DFT results

Compound & Symmetry & Theory & V/N [Å³/atom] & lab value \\
\hline
CaWON2 & P1, triclinic & r2SCAN meta-GGA & 12.1 & - \\
neodymium copper oxide Nd5Cu5O13 & P2/m, monoclinic & r2SCAN meta-GGA & 11.7 & - \\
SrCo2GeAs & I4mm, tetragonal & r2SCAN meta-GGA & 17.8 & - \\
Rh4Pt5Cu & P4/mmm & r2SCAN meta-GGA & 14.4 & - \\
InVI2F & P4/mmm, tetragonal & r²SCAN+U+rVV10 & 27.2 & - \\
nickel rhodium telluride Ni2RhTe4 & P-1, triclinic & r2SCAN meta-GGA & 21.6 & - \\
potassium europium oxide KEuO2 & P63/mmc, hexagonal & r2SCAN meta-GGA & 16.9 & - \\
potassium strontium neptunium oxide K3Sr2NpO6 & C2/m, monoclinic & r2SCAN meta-GGA & 17.5 & - \\
silver antimonide AgSb5 & Cmmm, orthorhombic & r²SCAN+rVV10 & 27.3 & - \\
SrPdBi2 & P4/nmm & r²SCAN+rVV10 & 28.2 & - \\
strontium magnesium oxide Sr3MgO & Pm-3m, cubic & r²SCAN+rVV10 & 29.5 & - \\
Ti3ZnAl2 & P4/mmm & r2SCAN meta-GGA & 15.9 & - \\
Sn2SeS & R-3m & r²SCAN+rVV10 & 25.5 & - \\
intermetallic BaYbZn2Sn2 & P-3m1, trigonal & r2SCAN meta-GGA & 27.0 & - \\
C15H13ClO5 & P-1 & r²SCAN+rVV10 & 9.6 & - \\
intermetallic SrAg5In & I-4m2, tetragonal & r2SCAN meta-GGA & 21.0 & - \\
C7H4BrN & P21/c, monoclinic & r²SCAN+rVV10 & 12.1 & - \\
intermetallic Ta4W3Cr & P4/mmm, tetragonal & r2SCAN meta-GGA & 16.4 & - \\
barium thulium osmium oxide Ba3Tm2OsO9 & P-3m1, trigonal & r2SCAN meta-GGA & 14.9 & - \\
Fr2PaI6 & Fm-3m & r²SCAN+rVV10 & 47.1 & - \\
intermetallic Y3Mg4 & P63/m, hexagonal & r2SCAN meta-GGA & 27.4 & - \\
tantalum germanide Ta2Ge & Pnma, orthorhombic & r2SCAN meta-GGA & 16.9 & - \\
lanthanum silver silicide LaAg2Si2 & I4/mmm, tetragonal & r2SCAN meta-GGA & 19.8 & volume 19.63 Å³/atom (diffraction) \\
C6H5N3O4 & P-1 & r²SCAN+rVV10 & 9.7 & volume 10.06 Å³/atom (85 K, diffraction) \\